DFT results

Q: What does GGA-PBEsol give for Ni2InSb in Pmn21?
A: The atomic volume is 16 Å³/atom.

When SrZrO3 (Pnma) is measured, the volume is 13.79 Å³/atom (diffraction).
Task: estimate the r2SCAN meta-GGA result for SrZrO3 in P63/mmc.
Answer: atomic volume 15 Å³/atom

Q: What does r2SCAN meta-GGA give for ordered Ge0.75Si0.25 in No. 115 (-1% biaxial strain parallel to (100))?
A: The energy relative to the unstrained structure is 2.593 meV per atom and the mean in-plane stress σ∥ (positive = tensile) is -1.909 GPa.

Task: estimate the TASK result for ordered Na0.5Li0.5S in No. 156 (+1.5% biaxial strain parallel to (0001)).
Answer: hole effective mass mh* harmonically averaged over directions 1.553 m0

Task: estimate the SevenNet-0 (machine-learned potential) result for CuCo3 in No. 166.
Answer: E_f 0.1 eV per atom

Q: What does GGA-PBE give for FeCoNi in No. 156 (+1.5% (0001) biaxial strain, out-of-plane dimension fixed)?
A: The DOS within ~0.2 eV of EF is 1.276 states/eV per atom, the Fermi velocity averaged over the Fermi surface is 2.339 10⁵ m/s, the spin polarisation near the Fermi level is -74.94 %, the maximum spin magnetic moment on a single atom is 2.554 Bohr magnetons, the energy relative to the unstrained structure is 6.900 meV per atom and the mean in-plane stress σ∥ (positive = tensile) is 6.323 GPa.

Q: What does GGA-PBEsol give for AgCuNiBi in No. 216 (remark: without LO-TO splitting)?
A: The highest Γ-point phonon frequency is 152 cm-1.

Task: estimate the DFT-LDA result for Co4TiAl3 in No. 229.
Answer: total magnetic moment per atom 0.0 μ_B/atom

Q: What does GGA-PBE give for ordered Hf0.25Zr0.75O2 in No. 115?
A: The CBM effective mass is 0.88 m0.

Q: What does rev-vdW-DF2 give for PbBr2 in No. 166 (remark: doubtful)?
A: The hole effective mass mh* harmonically averaged over directions is 0.958 m0.

Q: What does r²SCAN+rVV10 give for ordered In0.5Ga0.5Sb in No. 156 (remark: doubtful)?
A: The modulus of rigidity (Hill average) is 24.56 GPa, the Young's modulus (Voigt–Reuss–Hill average) is 63.19 GPa, the stiffness matrix element C11 is 82.14 GPa, the stiffness matrix element C12 is 38.20 GPa, the stiffness matrix element C13 is 24.03 GPa and the stiffness matrix element C33 is 107.4 GPa.

Q: What does DFT-LDA give for Ta2O5 in No. 55?
A: The longest Ta–X distance (X = first-shell neighbor) is 2.021 Å.

Task: estimate the HSE06@PBE result for HfSiN2O in Cm.
Answer: calculated lowest direct bandgap 4.497 eV

Task: estimate the PBE+SOC result for a sheet of MoO3.
Answer: IP 8.2 eV

Task: estimate the r2SCAN meta-GGA result for RuCo3NiSi10 in No. 8.
Answer: E_f -0.4 eV per atom

In the lab, MnWO4 (P2/c) shows an ordered moment of 4.6 μB (for Mn, at a low temperature, by neutron powder diffraction, on a polycrystal).
Q: What does r²SCAN+rVV10 give for MnWO4 in P2/c?
A: The hole effective mass mh* harmonically averaged over directions is 0.950 m0 and the maximum spin magnetic moment on a single atom is 4.440 Bohr magnetons.